Computed values

* fct CoPt: GGA-PBEsol density of states within about 0.4 eV of the Fermi level 1.186 states/eV per atom, spin polarisation near the Fermi level -53.34 %, largest spin moment on one atom 1.809 μB, energy of mixing from Co and Pt in the Fm-3m structure -86.04 meV/atom; vs experimental value: ordered moment 1.7 μB (for Co, on a powder)
* Nb4VC2N3 [P3m1]: vdW-DF3-opt1 density of states within about 0.4 eV of the Fermi level 0.496 states/eV per atom
* Sr5Ga9 [C2/m], Vac_Ga^0 defect (3-fold site), 42-atom cell: GGA-PBEsol density of states within about 0.4 eV of the Fermi level 0.439 states/eV per atom
* LaRh2P2 [I4/mmm]: HSE density of states within about 0.4 eV of the Fermi level 0.296 states/eV per atom
* FePdSb4 [P2_1/c]: TM density of states within about 0.4 eV of the Fermi level 0.620 states/eV per atom
* Pb3Sn2HgTe6 [P-1], Bi substituting for Te (next to 3 Pb and 3 Sn), 1 in 18: r²SCAN density of states within about 0.4 eV of the Fermi level 0.289 states/eV per atom
* W4Mo3 [R3m], Vac_W^0 defect (next to 5 Mo and 3 W), 28-atom cell: r²SCAN density of states within about 0.4 eV of the Fermi level 0.509 states/eV per atom
* NbMoS2Se2 [P3m1], I_Se defect (next to 3 Nb), 1 in 8: optB88-vdW density of states within about 0.4 eV of the Fermi level 0.306 states/eV per atom
* CaPdSn [P31m], Cu_Pd defect (next to 6 Ca and 3 Sn), 1 in 9: GGA-PBEsol density of states within about 0.4 eV of the Fermi level 0.508 states/eV per atom
* Mg2YPd [Cmcm], Au substituting for Pd, 1 in 6: HSE density of states within about 0.4 eV of the Fermi level 0.460 states/eV per atom
* LaRhNiP2 [Cmme]: GGA-PBEsol density of states within about 0.4 eV of the Fermi level 0.473 states/eV per atom
* HfTaSn2S8 [C2/m], Ge_Sn defect, 1 in 4: r2SCAN+D3(BJ) density of states within about 0.4 eV of the Fermi level 0.223 states/eV per atom
* tricopper silicide (Cu3Si) [Pmmn], Ni_Cu defect (site 1 of 2), 1 in 24: vdW-DF2 density of states within about 0.4 eV of the Fermi level 0.274 states/eV per atom
* Hf2VZn [P4/mmm], neutral vanadium antisite on the Zn site, 32-atom cell: r²SCAN density of states within about 0.4 eV of the Fermi level 0.749 states/eV per atom, spin polarisation near the Fermi level -31.52 %, net spin moment of the cell 21.65 μB, largest spin moment on one atom 2.478 μB
* Pt16BiSb [C2/m]: r²SCAN density of states within about 0.4 eV of the Fermi level 0.956 states/eV per atom, energy of mixing from Pt8Sb and Pt8Bi in the I4/mmm structure 1.013 meV/atom
* FeAl3Si2 [I4cm], neutral Fe vacancy, 24-atom cell: r2SCAN+rVV10 density of states within about 0.4 eV of the Fermi level 0.316 states/eV per atom
* rocksalt titanium carbide [Fm-3m]: DFT-LDA density of states within about 0.4 eV of the Fermi level 0.155 states/eV per atom
* Ba2Au2Al6Si3 [I4mm], Cd substituting for Al (next to 1 Al and 4 Au), 1 in 12: r²SCAN density of states within about 0.4 eV of the Fermi level 0.314 states/eV per atom
* W7Mo [R-3m], N_i^0 defect, 32-atom cell: HSE density of states within about 0.4 eV of the Fermi level 0.393 states/eV per atom
* V2Ni13 [P-1], neutral Ni vacancy (site 4 of 7), 30-atom cell: HSE12s density of states within about 0.4 eV of the Fermi level 0.685 states/eV per atom
* alpha-Ta2C [P-3m1], Zn substituting for Ta, 1 in 18: GGA-PBEsol density of states within about 0.4 eV of the Fermi level 0.347 states/eV per atom
* IrRh2Co4 [Imm2]: r²SCAN density of states within about 0.4 eV of the Fermi level 1.040 states/eV per atom, spin polarisation near the Fermi level -36.26 %, largest spin moment on one atom 2.129 μB
* SrIn5 [F-43m], Sr_In^0 defect (6-fold site), 24-atom cell: GGA-PBEsol density of states within about 0.4 eV of the Fermi level 0.507 states/eV per atom
* Y5NiPb3 [P6_3/mcm], Vac_Pb^0 defect, 36-atom cell: HSE density of states within about 0.4 eV of the Fermi level 0.574 states/eV per atom
* TaNb4 [I4/m], Ti substituting for Ta, 1 in 5: HSE density of states within about 0.4 eV of the Fermi level 1.158 states/eV per atom
* Ca2LaN2 [R-3m], neutral La-on-Ca antisite, 35-atom cell: DFT-LDA density of states within about 0.4 eV of the Fermi level 0.275 states/eV per atom
* Fe3Al2Ge [P6_3/mmc]: HSE density of states within about 0.4 eV of the Fermi level 0.352 states/eV per atom, spin polarisation near the Fermi level -35.22 %, largest spin moment on one atom 2.552 μB
* TaMn4Zn [F-43m]: r²SCAN density of states within about 0.4 eV of the Fermi level 1.009 states/eV per atom, spin polarisation near the Fermi level 36.25 %
* Ta6Ru5Rh [C2/m]: GGA-PBEsol density of states within about 0.4 eV of the Fermi level 0.633 states/eV per atom
* Ba4ScPb3O12 [Im-3m], In_Pb defect, 1 in 6: GGA-PBEsol density of states within about 0.4 eV of the Fermi level 0.693 states/eV per atom
* A15 Ta3Au [Pm-3n], Ru_Au defect, 1 in 8: v2-sregTM density of states within about 0.4 eV of the Fermi level 1.023 states/eV per atom
* Mn3Au4 [I4/mmm]: GGA-PBEsol (remark: not the ground state) density of states within about 0.4 eV of the Fermi level 0.586 states/eV per atom, spin polarisation near the Fermi level -36.21 %, largest spin moment on one atom 3.854 μB